- MnRhCoSi (F-43m), (110) surface, 8.1 Å thick: DFT-PBEsol workfunction 4.82 eV
- TiMo (Pmmn), (010) surface, 4.4 Å thick: BLYP workfunction 3.57 eV
- 1T'-MoTe2, 2D sheet, layer number N = 1: DFT (LDA) workfunction 4.78 eV [experiment: MoTe2 (1T' (monoclinic), P21/m): work function 4.5 eV (film, UPS)]
- Ti2V2CN3 (R-3m), (11-20) surface, 7.4 Å thick: DFT (LDA) workfunction 4.00 eV
- Zr2MoSi6 (C222), (001) surface, 6.7 Å thick: DFT (LDA) workfunction 3.79 eV
- Sn5Te6 (C2/m), (110) surface, 12.4 Å thick: v2-sregTM workfunction 4.69 eV
- NiCuAl (Cmcm), (001) surface, 9.5 Å thick: DFT (LDA) workfunction 4.97 eV
- Sr5AgO6 (C2/m), (010) surface, 5.3 Å film: DFT-PBEsol workfunction 2.01 eV